DFT results

With r2SCAN, we obtain for cubic TiNiCoAl (F-43m) (under 8 GPa pressure) a mean atomic volume of 11.8 Å³ per atom.

Calculations on wurtzite GaAs (P63mc) (ε_biax = +3% in the (11-20) plane) with Tersoff (force field) yield a mean atomic volume of 23.5 Å³ per atom. When unstrained GaAs (F-43m) is measured, the volume is 22.59 Å³/atom (diffraction).

Calculations on rhombohedral MgCd2Sn2Se5 (R3m) with r²SCAN+rVV10+SOC yield a mean atomic volume of 23.9 Å³ per atom.

Calculations on trigonal GaAl3N4 (P3m1) (uniaxially strained by +1.2% along [0001]) with r2SCAN yield a mean atomic volume of 10.7 Å³ per atom.

Calculations on hexagonal HfTe (P-6m2) (under 2 GPa pressure) with HSE06 yield a mean atomic volume of 22.8 Å³ per atom.

With HSE06, we obtain for monoclinic Ca2Os2Ge2C (C2/m) a mean atomic volume of 18.1 Å³ per atom.

With PBEsol, we obtain for cubic BeO (Pm-3n) (under 15 GPa pressure) a mean atomic volume of 7.8 Å³ per atom. When BeO (P63mc) at ambient pressure is measured, the volume is 6.90 Å³/atom (diffraction).

Calculations on trigonal Li3YAs2 (P-3m1) with PET-OMAD-S (machine-learned potential) yield a mean atomic volume of 17.0 Å³ per atom.

With r2SCAN, we obtain for tetragonal CaTaIr2Al (I-4m2) a mean atomic volume of 19.2 Å³ per atom.

With r2SCAN, we obtain for ZrNbP (I4/mmm) a mean atomic volume of 17.3 Å³ per atom. Experimentally, ZrNbP (Pnma) has a volume of 17.08 Å³/atom (diffraction).

Calculations on orthorhombic Na3InP2 (Ibam) (ε_biax = -2% in the (001) plane) with r2SCAN yield a mean atomic volume of 24.1 Å³ per atom. In the lab, unstrained Na3InP2 (P21/c) shows a volume of 22.15 Å³/atom (diffraction).

Calculations on tetragonal RuRh2Pt (P4/mmm) with MACE-MPA-0 (machine-learned potential) yield a mean atomic volume of 14.4 Å³ per atom.